{"formula": "Ti10Si3As3", "sg": "P-62m", "xc": "r2SCAN meta-GGA", "magnetic moment [μB per atom]": 0.00}
{"formula": "Cu2V6O15", "sg": "#2", "xc": "r2SCAN meta-GGA", "remark": "the magnetic order is undecided", "magnetic moment [μB per atom]": 0.03}
{"formula": "Fe2CoSn", "sg": "#216", "xc": "r2SCAN meta-GGA", "magnetic moment [μB per atom]": 1.59}
{"formula": "NdSb (neodymium antimonide)", "sg": "#225", "xc": "r2SCAN+rVV10", "remark": "4f moments left out", "magnetic moment [μB per atom]": 0.00, "observed": "saturation moment per atom 1.405 μB (single crystal, in a saturating field, 1.8 K, high-field magnetization)"}
{"formula": "double perovskite Ca2CoTeO6", "xc": "r2SCAN+U", "magnetic moment [μB per atom]": 0.00}
{"formula": "La3ScO6", "sg": "#148", "xc": "r2SCAN meta-GGA", "magnetic moment [μB per atom]": 0.00}
{"formula": "Cr3Rh3S8", "sg": "P-1", "xc": "r2SCAN meta-GGA", "magnetic moment [μB per atom]": 0.00}
{"formula": "LiCo4As12", "sg": "Im-3", "xc": "r2SCAN meta-GGA", "remark": "the magnetic order is undecided", "magnetic moment [μB per atom]": 0.04}
{"formula": "Ni4Cd", "sg": "#87", "xc": "r2SCAN meta-GGA", "magnetic moment [μB per atom]": 0.46}
{"formula": "CoAlF5", "sg": "#71", "xc": "PBE0", "magnetic moment [μB per atom]": 0.00}
{"formula": "MgB2O4 (magnesium metaborate)", "sg": "#15", "xc": "r2SCAN+rVV10", "magnetic moment [μB per atom]": 0.00}
{"formula": "tetragonal tungsten bronze Ba3Ta5O15", "xc": "r2SCANh", "magnetic moment [μB per atom]": 0.00}